Calculated properties

Compound; Symmetry; Case; Method; Remark; Result; measured
CHfNTa; P4/mmm, tetragonal; -; PET-OMAD-S (machine-learned potential); -; minimum optical phonon frequency ω_min at the Γ point (imaginary modes negative) 131.5 cm^-1; -
rocksalt LaN; Fm-3m, cubic; -; SevenNet-l3i5 (machine-learned potential); -; average volume per atom 18.7 Å^3/atom; volume = 18.30 Å³/atom (diffraction)
indium gallium phosphide (InGa5P6); P3m1, trigonal; -; r2SCAN; -; mh* (harmonic average over directions) 0.339 m0; -
CsCl-type AlSc; -; -; PET-OMAD-S (machine-learned potential); -; B0 74 GPa; -
cubic O3PbTi; Pm-3m, cubic; -; r2SCAN; -; mh* (harmonic average over directions) 0.452 m0; -
Cl2La2P2Sr; Cc, monoclinic; +1% biaxial strain in the (001) plane; PBEsol; doubtful; longest Cl bond length in the first coordination shell 3.780 Å; -
TiNbAl6; Cmmm; -; PET-OMat-S (machine-learned potential); -; B0 115 GPa; -
tungsten phosphide (WP); P6_3mc, hexagonal; -; r2SCAN; -; formation energy per atom 0.15 eV per atom; -
magnesium mercury zinc selenide (Mg3Hg2ZnSe6); P3m1, trigonal; -; PBE; -; "mh* (harmonic average over directions) 0.257 m0; G_VRH 15.48 GPa; aggregate Young's modulus Y (VRH) 41.68 GPa; C11 66.28 GPa; C12 36.53 GPa"; -
ReS3SeSn; P3m1, trigonal; +1.5% biaxial strain in the (0001) plane, other dimensions held; PBE+D3(BJ); -; "mean nearest-neighbour distance 2.534 Å; min. S–1NN distance 2.432 Å; longest S bond length in the first coordination shell 2.604 Å"; -
tin zirconium titanium oxide (Sn2ZrTiO6); P4/mmm, tetragonal; at 12 GPa; LDA; -; calculated band gap 1.03 eV; -
Co3Pt2Ni3; P-4m2; +2% biaxial strain in the (001) plane; CHGNet 0.3.0 (machine-learned potential); -; average volume per atom 12.2 Å^3/atom; -
GeSi4C5; Cm; -; RPBE+D3; -; calculated band gap 1.45 eV; -
CuZnS2; Pmc21; -1.5% uniaxial strain along [100]; PBE; -; average volume per atom 18.9 Å^3/atom; -
Co2NiSi6; I4/mmm; -1% uniaxial strain along [100]; BLYP; -; density of states within about 0.2 eV of the Fermi energy 0.264 states/eV per atom; -
Rh-Cu-Al compound RhCuAl2; P4/mmm, tetragonal; +1% biaxial strain in the (001) plane; PET-OMAD-S (machine-learned potential); -; average volume per atom 13.1 Å^3/atom; -